First-principles data

Mg6TeSe5 (P31m, #157) by LDA => volume 27.0 Å³ per atom
monoclinic Ga2S3 (Cc) by PBE => volume 23.0 Å³ per atom [expt.: volume 21.34 Å³/atom (294 K, diffraction)]
zinc-blende BP (F-43m) by SevenNet-0+D3(BJ) (machine-learned potential) => volume 11.4 Å³ per atom [expt.: volume 11.68 Å³/atom (diffraction)]
KLiNb2O6 (R3, #146) by LDA => volume 11.8 Å³ per atom
B1 AlN by WC => volume 8.3 Å³ per atom [expt.: AlN (P63mc): volume 10.43 Å³/atom (diffraction)]
LaI3 (R-3, #148) by PBE+D3(BJ) => volume 46.1 Å³ per atom
FeB-type MnB by PBE => volume 8.3 Å³ per atom [expt.: volume 8.59 Å³/atom (300 K, diffraction)]
IrRhZnGe (F-43m) by PET-OMat-S (machine-learned potential) => volume 14.1 Å³ per atom
rock-salt YN (Fm-3m, #225) by r2SCAN => volume 14.7 Å³ per atom [expt.: volume 14.65 Å³/atom (diffraction)]
TaW (Cmm2) by PET-MAD-S 1.6 (machine-learned potential) => volume 16.9 Å³ per atom
Al4AsP3 (P-43m, #215) by PBEsol => volume 21.1 Å³ per atom
NiIr3 (Pm-3m, #221) by PBEsol => volume 13.4 Å³ per atom
C (R-3m, #166) by rev-vdW-DF2 => volume 9.0 Å³ per atom [expt.: C (Fd-3m): volume 5.67 Å³/atom (313 K, diffraction)]
PdSe2 (Pa-3, #205) by PET-OMAD-S (machine-learned potential) => volume 19.4 Å³ per atom [expt.: PdSe2 (Pbca): volume 21.20 Å³/atom (diffraction)]
Mg2H2O3 (P-3m1) by r2SCAN+D3(BJ) => volume 8.2 Å³ per atom
AgCuAl (I4mm, #107) by r2SCAN => volume 14.3 Å³ per atom
AgCl (P63mc, #186) by PBEsol => volume 25.5 Å³ per atom [expt.: AgCl (Fm-3m): volume 21.33 Å³/atom (diffraction)]
In6Al (C2/m) by r2SCAN (remark: doubtful: it relaxed to a cell whose proportions differ from the given one's by over 8%) => volume 25.4 Å³ per atom
zircon-type YAsO4 (I41/amd) by SevenNet-l3i5 (machine-learned potential) => volume 13.6 Å³ per atom [expt.: volume 12.40 Å³/atom (diffraction)]
ScGa3C3 (P-6m2, #187) by r2SCAN => volume 13.9 Å³ per atom
AlBN2 (Pmc21) by PET-OMAD-S+D3(BJ) (machine-learned potential) => volume 7.9 Å³ per atom
WMoSe4 (P-6m2, #187) by MACE-MPA-0+D3(BJ) (machine-learned potential) => volume 20.5 Å³ per atom
YInF6 (C2, #5) by r2SCAN => volume 19.2 Å³ per atom
InAl2P3 (Imm2) by PBEsol => volume 21.9 Å³ per atom